Computed values

## Ga2InScO6 (R3, rhombohedral), under uniaxial strain of -2.4% in the [1-100] direction
PBEsol results
remark: doubtful
hole effective mass mh* harmonically averaged over directions: 1.868 m_e

## ordered InGa0.5Al0.5Se3 (P-6m2, hexagonal)
SevenNet-l3i5 (machine-learned potential) results
G_VRH: 15.41 GPa
polycrystalline Young's modulus (Hill): 42.05 GPa
C11: 77.43 GPa
C12: 60.09 GPa
C13: 33.68 GPa
C33: 66.43 GPa

## PtSnZr2Se8, two-dimensional crystal
PBE results
IP: 5.7 eV

## ZrPb2GeO6 (Amm2, orthorhombic)
MS2 results
calculated band gap Eg: 2.6 eV

## thortveitite-type manganese pyrophosphate
PBE results
average volume per atom: 12 Å³/atom
expt.: volume = 11.45 Å³/atom (diffraction)

## EuSnN2 (P3m1), +0.8% biaxial strain in the (0001) plane
PBE results
remark: doubtful
spin polarization ratio near the Fermi energy: 88.38 %

## La3ScO6 (Cm)
PBEsol results
me*: 2.73 m_e

## half-Heusler titanium cobalt antimonide
r²SCAN results
remark: without LO-TO splitting
highest Γ-point phonon frequency: 261 cm^-1
expt.: highest zone-centre phonon = 264 cm⁻¹ (half-Heusler, 300 K, Raman spectroscopy)